Simulation summary

MACE-MPA-0 (machine-learned potential) gives As4LaMn4Rb (space group C2/m, monoclinic) a bulk modulus of 63 GPa. DFT-PBEsol gives HgMg2S2Se (space group P3m1, trigonal) a calculated band gap of 0.64 eV. DFT-PBE predicts that InScO3 (space group P63/mmc) has a volume of 13.2 Å³ per atom. DFT-r2SCAN predicts that Ge2Ru3Si2Zr (space group Pm, monoclinic) has a mean distance from the Ru site to its first shell of neighbours of 2.648 Å. DFT-PBE gives C2TaW (space group Imm2, orthorhombic) a volume of 10.9 Å³ per atom. DFT-PBE gives NbP (space group I41md) a bulk modulus of 189 GPa. As measured, it has a bulk modulus of 207 GPa (synchrotron XRD in a diamond anvil cell). rigid-ion Morse (force field) predicts that cubic BaTiO3 (space group Pm-3m) (+1.6% biaxial strain in the (110) plane) has an energy relative to the unstrained cell of 6.866 meV/atom and a mean in-plane stress, positive in tension of 5.231 GPa. LAK gives Al3N4Sc (space group P-43m, cubic) a calculated band gap of 4.01 eV. DFT-PBEsol gives Al6NbTa (space group Cmmm, orthorhombic) (-1.5% biaxial strain in the (010) plane) a volume of 15.2 Å³ per atom. optB88-vdW gives Al2HfO6Sr (space group R32, rhombohedral) a volume of 10.5 Å³ per atom. DFT-PBEsol predicts that Nb6W (space group Fmmm, orthorhombic) (-2.4% uniaxial strain along [100]) has a volume of 17.0 Å³ per atom. DFT-PBE gives Ba3HfZr2O9 (space group P4/mmm) a mean electron effective mass of 0.52 electron masses. DFT (LDA) gives B2Co2La (space group I4/mmm, tetragonal) (+0.8% biaxial strain in the (001) plane) a density of states within about 0.2 eV of the Fermi level of 0.454 states/eV per atom, an energy relative to the unstrained cell of 1.799 meV/atom and a mean in-plane stress, positive in tension of 2.740 GPa. DFT-r2SCAN predicts that a two-dimensional crystal of BiS3Sb (-0.75% uniaxial strain in its plane, at right angles to a shortest lattice vector) has an energy relative to the unstrained cell of 0.387 meV/atom and a uniaxial stress, positive in tension of -0.560 N/m. DFT-PBEsol gives Al2N4ZnZr (space group Pm, monoclinic) a volume of 11.9 Å³ per atom. DFT-PBEsol predicts that Mg2S3SeZn2 (space group P3m1, trigonal) has an elastic Debye temperature of 312.7 K.